Simulation summary

Compound	Space group	Case	experiment	Method	Remark	Theoretical band gap [eV]
ordered Mg$_{0.2}$Cd$_{0.8}$O	R$\bar{3}$m	-	-	DFT (PBE)	doubtful: the gap is so narrow that the bands may be crossed or inverted	0.04
hexagonal La2O3	P-3m1	-1% biaxial strain in the (0001) plane	unstrained La2O3 (P-3m1): band gap 6.0 eV	HSE06@PBE	-	5.79
InPS4	I-4	+3% uniaxial strain along [100]	unstrained InPS4 (I-4): band gap 3.44 eV	HSE06@PBE	-	3.32
WMoS$_{2}$Se$_{2}$	P$\bar{6}$m2	under uniaxial strain of -0.75% in the [1$\bar{1}$00] direction	WMoS2Se2 (alloy, P63/mmc): optical gap 1.74 eV (nanostructure, UV-Vis absorbance)	GFN1-xTB (tight binding)	-	1.41